Calculated properties

WAu3 intermetallic (Pmmm), with the lattice vectors of WPt3 by HSE06 → D(E) averaged from about 0.2 eV below to about 0.2 eV above EF 0.462 states/eV per atom, mean Fermi speed 5.064 10⁵ m/s
Al4P3Bi (R3m) by PBEsol (remark: without LO-TO splitting) → highest optical phonon frequency at Γ 428 cm⁻¹
Pd6CuAu2Zn3 intermetallic (Cmmm), under 20 GPa pressure by r2SCAN → lowest optical-branch frequency at the BZ center (negative for an imaginary mode) 89.60 cm⁻¹
Ba3Ga2O6 (I4/mmm), on the lattice of Sr3Ga2O6 by GW (G0W0@r2SCAN) → computed direct gap Eg,dir 3.347 eV
TlLiCu2Br4 (thallium lithium copper bromide) (I222) by HSE06 → lowest optical-branch frequency at the BZ center (negative for an imaginary mode) 25.60 cm⁻¹
Mg4Pt3AuGa2 intermetallic (C2), under biaxial strain of +3% in the (001) plane, other dimensions fixed by PET-OMAD-S (machine-learned potential) (remark: without LO-TO splitting) → highest optical phonon frequency at Γ 258 cm⁻¹
K2NaH2F (Cm), -1.2% biaxial strain in the (001) plane by r2SCAN → lowest optical-branch frequency at the BZ center (negative for an imaginary mode) 61.72 cm⁻¹, direction-averaged optical dielectric constant 2.429, long-wavelength refractive index n∞ averaged over polarisation directions 1.558
ordered Mo1.5W1.5Pt (R32) by r2SCAN (remark: doubtful) → D(E) averaged from about 0.2 eV below to about 0.2 eV above EF 0.956 states/eV per atom
AlPO4 (Cmcm) by PET-MAD-S 1.6 (machine-learned potential) → average volume per atom 9.7 Å³/atom; vs experimental value: AlPO4 (P3221): volume 12.88 Å³/atom (298 K, diffraction)
TlNaCu2Se2 (thallium sodium copper selenide) (P-3m1) by PET-OMat-S (machine-learned potential) → average volume per atom 22.4 Å³/atom
InPbI2Br (Cm) by PET-MAD-S 1.6 (machine-learned potential) → K0 9 GPa
rhombohedral elemental bismuth (R-3m) by PET-OMat-S (machine-learned potential) → lowest optical-branch frequency at the BZ center (negative for an imaginary mode) 79.07 cm⁻¹
zinc orthosilicate (Cmmm) by SevenNet-0 (machine-learned potential) → Voigt–Reuss–Hill shear modulus 47.85 GPa, modulus of elasticity (Hill average) 130.6 GPa, Poisson's ratio (Hill) 0.365, longitudinal sound velocity vl (polycrystalline) 6.512 km s⁻¹, transverse elastic wave velocity in the polycrystal 3.006 km s⁻¹, Debye temperature from elastic constants 468.2 K; vs experimental value: Zn2SiO4 (willemite, R-3): Debye temperature 815 K (298 K, calorimetric, effective value from room-temperature heat capacity)
BaFe2C2 (barium iron carbide) (I4/mmm) by r2SCAN → lowest optical-branch frequency at the BZ center (negative for an imaginary mode) 88.95 cm⁻¹
TiFeNiAl intermetallic (F-43m), (001)-plane biaxial strain: +1.5% by r2SCAN → magnetic moment 0.25 Bohr magnetons per atom
Ni6SnPb intermetallic (Cmmm) by PBEsol → E_form -0.03 eV atom⁻¹